DFT results

When tetragonal ordered SrZr0.5Ti0.5O3(100) [I4/m, tetragonal] (thickness t = 8.3 Å) is calculated with LDA, the electron affinity χ is 3.38 eV.

We ran PBE+D3(BJ) on a sheet of WMoS2Se2 [Cm] (2 layers) (remark: doubtful) and found that its electron affinity χ is 3.90 eV.

We ran PBE+D3(BJ) on a two-dimensional structure of hexagonal SnSSe [P63mc, hexagonal] (2-layer-thick film) (remark: doubtful) and found that its electron affinity χ is 5.69 eV.

We ran PBEsol on a film, in (0001) orientation, of silicon nitride (roughly 7 Å in thickness, outermost N sites occupied by P) and found that its electron affinity χ is 4.38 eV.

When the (10-11) facet of akimotoite (magnesium metasilicate) (thickness t = 15.6 Å) is calculated with PBE, the electron affinity χ is 1.97 eV.

We ran PBE on wurtzite indium(III) phosphide(10-10) [P63mc, hexagonal] (thickness t = 7.1 Å) and found that its electron affinity χ is 3.67 eV. Experiment gives InP (zincblende, F-43m) an electron affinity of 4.5 eV (298 K).

When rhombohedral ordered ZnS0.6Se0.4(11-20) [R3m, rhombohedral] (thickness t = 3.9 Å) is calculated with LDA, the electron affinity χ is 2.84 eV.

We ran PBE on NaCl-type tin(II) selenide(001) (thickness t = 9.0 Å) and found that its electron affinity χ is 3.85 eV. Experiment gives SnSe (orthorhombic (GeS-type, Pnma)) an electron affinity of 4.03 eV ((100) face, photoemission plus optical absorption).

When a two-dimensional structure of monoclinic zirconium tin sulfide (ZrSnS4) [P2/m, monoclinic] (2-layer-thick film) is calculated with PBE+D3(BJ), the electron affinity χ is 6.33 eV.

We ran LDA on a two-dimensional structure of monoclinic ordered Hf0.5Zr0.5SSe [Cm, monoclinic] (2-layer-thick film) and found that its electron affinity χ is 5.54 eV.

When the (11-20) surface of GaAl2P3 [P3m1] (7.7 Å film) is calculated with HSE06@PBE, the electron affinity χ is 4.07 eV.

We ran PBE on the (110) surface of Mg3Zn2O5 [I4/mmm] (8.5 Å film) and found that its electron affinity χ is 2.69 eV.

We ran AM05 on the (010) surface of BaAg2SnSe4 [I222] (11.1 Å film) and found that its electron affinity χ is 3.93 eV.

When the (11-20) facet of rhombohedral cesium cadmium phosphide (CsCd4P3) [R-3m, rhombohedral] (thickness t = 8.7 Å) is calculated with PBE+D3(BJ), the electron affinity χ is 3.06 eV.

When thortveitite-type scandium disilicate(110) (thickness t = 5.1 Å) is calculated with WC, the electron affinity χ is 3.21 eV.

We ran PBEsol on monoclinic ordered HgS0.5Se0.25Te0.25(010) [Cm, monoclinic] (thickness t = 10.8 Å) and found that its electron affinity χ is 4.82 eV.

When a two-dimensional structure of trigonal MoSeTe [P-3m1, trigonal] (1-layer slab) is calculated with PBE (remark: doubtful), the electron affinity χ is 4.17 eV.

When trigonal Zn3SSeTe(11-20) [P3m1, trigonal] (thickness t = 8.2 Å) is calculated with PBE0@PBE, the electron affinity χ is 3.17 eV.

When trigonal ordered Cd0.5Zn0.5S0.5Se0.5(11-20) [P3m1, trigonal] (thickness t = 4.1 Å) is calculated with LDA, the electron affinity χ is 3.77 eV.

When a two-dimensional structure of monoclinic ordered BiSbSe0.5Te2.5 [C2/m, monoclinic] (1-layer slab) is calculated with r2SCAN+rVV10, the electron affinity χ is 4.44 eV.

We ran PBE+D3(BJ) on rocksalt magnesia(001) (thickness t = 10.5 Å) and found that its electron affinity χ is 1.56 eV. When MgO (Fm-3m) is measured, the electron affinity is 1 eV.

When the (001) surface of In2PAs [P213] (11.1 Å film) is calculated with r2SCAN, the electron affinity χ is 4.35 eV.

When a two-dimensional structure of monoclinic Bi4Sb2Te9 [Cm, monoclinic] (1-layer slab) is calculated with r2SCAN+D4 (remark: doubtful), the electron affinity χ is 4.16 eV.

When a two-dimensional structure of ordered HfTe0.25S1.75 is calculated with PBEsol (remark: doubtful), the electron affinity χ is 5.16 eV.